DFT results

formula & space group & method & mean atomic volume [Å³/atom] & measured \\
\hline
monoclinic BiSbNb$_{2}$Cl$_{16}$ & C2, monoclinic & MACE-MPA-0+D3(BJ) (machine-learned potential) & 29.0 & - \\
monoclinic Ti$_{2}$HfCN$_{2}$ & C2, monoclinic & PBE+D3(BJ)-ATM & 10.4 & - \\
hexagonal HfZr & P$\bar{6}$m2, hexagonal & PET-OMat-S (machine-learned potential) & 22.9 & - \\
monoclinic Si$_{4}$Ge$_{3}$C & Pm, monoclinic & DFT-PBEsol & 18.3 & - \\
rhombohedral InGaAsSb & R3m, rhombohedral & MACE-MPA-0 (machine-learned potential) & 30.2 & - \\
Pt4GeSi3 & Pm & DFT-PBEsol & 15.2 & - \\
tetragonal Sn$_{5}$GeSi$_{2}$ & I$\bar{4}$2m, tetragonal & DFT-PBEsol & 29.2 & - \\
rhombohedral PbSi$_{2}$Ge$_{2}$C$_{5}$ & R3m, rhombohedral & DFT-PBEsol & 12.4 & - \\
trigonal CdZnTe$_{2}$ & P3m1, trigonal & bond-order (force field) & 30.7 & - \\
HfZrTiN3 & Fmm2 & RPBE & 11.5 & - \\
monoclinic Ta$_{3}$Nb$_{3}$C$_{4}$N$_{2}$ & C2, monoclinic & DFT-PBE & 12.0 & - \\
orthorhombic Pb$_{3}$HgSeTe$_{3}$ & Amm2, orthorhombic & DFT (LDA) & 30.1 & - \\
orthorhombic SnSi$_{5}$Ge$_{10}$ & Imm2, orthorhombic & GFN1-xTB (tight binding) & 24.0 & - \\
orthorhombic iridium monosilicide & - & DFT-PBEsol & 14.0 & volume 13.99 Å³/atom (diffraction) \\
α-cristobalite SiO2 & P41212 & r²SCAN+rVV10 & 13.5 & volume 14.11 Å³/atom (10 K, diffraction) \\
cubic zinc(II) sulfide & - & PET-MAD-S 1.6 (machine-learned potential) & 19.6 & volume 19.09 Å³/atom (diffraction) \\